Within DFT-r2SCAN, orthorhombic molybdenum digermanide is found to have a magnetic moment of 0.00 μB per atom.
Measurements on BaSnO3 (Pm-3m) find a smallest direct gap of 3.1 eV (cubic perovskite, single crystal, optical transmission) and a band gap of 3.0 eV. Within DFT-HSE06, cubic BaSnO3 in Pm-3m is found to have a calculated minimum direct band gap of 2.93 eV and a calculated band gap in the presence of spin-orbit coupling of 2.49 eV.
A (1 0 3)-oriented surface of Fe3Co in P4/mmm, tetragonal was studied in DFT-r2SCAN, where its vacuum work function equals 4.50 eV.
Within r2SCAN+rVV10, BaAl4S7 in Pmn21, orthorhombic is found to have a ρ of 2.89 g/cm3, an energy above the lowest-energy combination of other phases of 1 meV per atom and an atomization energy per atom of 4.77 eV atom⁻¹.